DFT results

Calculations on KCuCrN2 in P-4m2 (at the lattice parameters of KCuWN2) with optB88-vdW yield a DOS spin polarization near EF of 99.74 % and a highest spin moment of any atom of 2.226 μ_B.
Calculations on Pd3Ge in Pm-3m with DFT-PBE yield a compression modulus of 160 GPa.
Calculations on Pt3ISn2N in R3m with DFT-PBEsol yield a volume per atom of 20.5 Å^3/atom.
Calculations on Pt2Ge3 in P-3m1 (at the lattice parameters of Ni2Ge3) with WC yield a D(E) averaged from about 0.2 eV below to about 0.2 eV above EF of 0.443 states/eV per atom.
Calculations on Sn2SiGe3 in Imm2 ((001) plane strained biaxially by +0.5%) with DFT (LDA) yield a volume per atom of 25.1 Å^3/atom.
With DFT-PBEsol, we obtain for HfWN2 in P-6m2 a crystallographic density Dx of 15.04 g/cm³, a mean distance to the closest neighbouring atom of 2.191 Å, a unit cell dimension a of 2.919 Å, a lattice parameter c of 5.838 Å and a mean bond length between the W site and its 6 nearest neighbours of 2.150 Å.
Calculations on barium copper tin selenide (BaCu2SnSe4) in Ama2 ((100) plane strained biaxially by -1.6%) with DFT-PBE yield a longest Se–neighbour distance in the first coordination sphere of 2.611 Å.
Calculations on rock-salt CsBr in Fm-3m with DFT-PBE yield a theoretical minimum direct band gap of 4.257 eV. When CsBr (Pm-3m) is measured, the band gap is 7.3 eV.
With DFT-PBE, we obtain for ordered SnCdSe1.5Te0.5 in Pmmm (ε_biax = +2.25% in the (001) plane, all other strains zero) a mean distance to the closest neighbouring atom of 2.989 Å, a shortest Sn nearest-neighbour distance of 2.959 Å and a longest Sn–neighbour distance in the first coordination sphere of 3.139 Å.
With DFT-PBEsol, we obtain for Ba3P6N8O6 in P-3 (shear strain of +3% between the [1-100] and [11-20] directions) a mean distance to the closest neighbouring atom of 1.728 Å, a shortest P nearest-neighbour distance of 1.537 Å and a longest P–neighbour distance in the first coordination sphere of 1.740 Å.
With DFT-r2SCAN, we obtain for BaHf3O6 in P4/mmm (remark: doubtful: it includes the strain energy of another functional's geometry) an E_form of -2.99 eV/atom.
With RPBE, we obtain for tin(IV) oxide (SnO2) in P42/nmc a lowest optical-branch frequency at the BZ center (negative for an imaginary mode) of 65.91 1/cm.